DFT results

| formula | space group | system | functional | remark | result | lab value |
|---|---|---|---|---|---|---|
| Nb16CuPt | Cmmm | +1.6% biaxial strain in the (010) plane | r²SCAN | - | computed band gap Eg 0.00 eV | - |
| Cu1 Li8 | I4/mmm, tetragonal | - | LDA | doubtful: it includes the strain energy of another functional's geometry | E_form 0.03 eV atom⁻¹ | - |
| Mg1 S4 Te1 Zn4 | I-4m2, tetragonal | - | r²SCAN | - | volume per atom 21.8 Å3/atom | - |
| Te | P3121, trigonal | - | r²SCAN | - | volume per atom 36.2 Å3/atom | volume = 34.00 Å³/atom (diffraction) |
| In1 Si1 Zr6 | P-6m2, hexagonal | - | optB88-vdW | - | density of states within about 0.2 eV of the Fermi energy 0.670 states/eV per atom | - |
| C6H9N3Se2 | P21, monoclinic | - | LDA | - | harmonic mean of the directional hole effective masses 1.893 m_0 | - |
| Cu2CdSnS4 | Ama2 | - | r²SCAN | - | density of states within about 0.4 eV of the Fermi energy 0.297 states/eV per atom; relative energy E_rel (reference: I-42m ordering) 91.79 meV atom⁻¹ | - |
| B1 N4 Sc1 Y2 | I-4m2, tetragonal | - | PET-MAD-S 1.6 (machine-learned potential) | without LO-TO splitting | top zone-centre optical mode 830 cm^-1 | - |
| O1 V1 | F-43m, cubic | - | MACE-MPA-0 (machine-learned potential) | not the ground state | volume per atom 12.4 Å3/atom | O1 V1 (Fm-3m): volume = 8.74 Å³/atom (diffraction) |
| Zr2ScRh3 | Immm | - | GGA-PBEsol | - | volume per atom 17.2 Å3/atom | - |
| Hf6VSb2 | P-62m | +1.8% shear strain between [1-100] and [0001] | MACE-MPA-0 (machine-learned potential) | - | strain energy 1.513 meV atom⁻¹; shear stress 1.270 GPa | - |
| Co1 Ga1 Ru1 Ta1 | P-43m, cubic | - | HSE03 | doubtful: it includes the strain energy of another functional's geometry | relative energy E_rel (reference: F-43m ordering) -35.55 meV atom⁻¹ | - |
| Pb1 Pt2 Sn1 | Fdd2, orthorhombic | - | GGA-PBEsol | - | density ρ 14.19 g cm⁻³; mean nearest-neighbour (NN) spacing 2.734 angstrom; lattice constant a 10.91 angstrom; lattice parameter b 14.58 angstrom; lattice constant c 8.431 angstrom; average of the 6 shortest interatomic distances from the Pb site 2.841 angstrom | - |
| Cr1 N5 Zr4 | R-3m, rhombohedral | uniaxial [0001] strain of +1.2% | PET-OMat-S (machine-learned potential) | - | volume per atom 11.5 Å3/atom | - |
| Ge2 Si1 | P-62m, hexagonal | - | LDA | - | density of states within about 0.2 eV of the Fermi energy 0.427 states/eV per atom | - |
| Ba1 K2 O7 Ta2 | I4/mmm, tetragonal | same cell size and shape as K2SrTa2O7 | r²SCAN+rVV10 | - | harmonic mean of the directional hole effective masses 1.600 m_0 | - |
| Br1 I3 Mg4 S2 | Cm, monoclinic | same cell size and shape as Mg4Se2I3Br | HSE06+D3(BJ) | - | computed smallest valence-to-conduction band gap at the same k-point 3.461 eV; harmonic mean of the directional hole effective masses 0.548 m_0 | - |
| Ca1 O6 V2 | C2/m, monoclinic | biaxially strained by +1.2% in the (001) plane | SevenNet-0 (machine-learned potential) | doubtful: it relaxed to a cell whose proportions differ from the given one's by over 8% | strain energy 0.988 meV atom⁻¹; half-trace of the in-plane stress tensor (compression negative) 0.810 GPa | - |
| Cr6WSi | Pm-3 | - | HSEsol | - | volume per atom 11.7 Å3/atom | - |
| C34H44 | P-1, triclinic | under 4.5 GPa pressure | rVV10 | - | computed band gap Eg 1.13 eV | - |
| Cr2 K1 O8 Rb1 Sr1 | R3m, rhombohedral | - | HLE16 | doubtful | harmonic mean of the directional hole effective masses 4.157 m_0 | - |
| zircon-type GdVO4 | - | biaxially strained by -1.5% in the (100) plane | PET-OMat-S (machine-learned potential) | - | strain energy 6.017 meV atom⁻¹; half-trace of the in-plane stress tensor (compression negative) -4.662 GPa | - |
| CoPt | P-3m1 | +1% biaxial strain in the (0001) plane, other dimensions held | GGA-PBEsol | - | half-trace of the in-plane stress tensor (compression negative) 5.957 GPa | - |
| Al5 Co1 Ir4 | P4/mmm, tetragonal | biaxially strained by +1.2% in the (001) plane | PBEsol+DMFT | - | maximum dynamically screened moment of a d shell in the paramagnetic state 0.291 Bohr magnetons; instantaneous d-shell moment (maximum over sites) 1.356 Bohr magnetons; quasi-particle mass in units of the bare band mass 1.370 | - |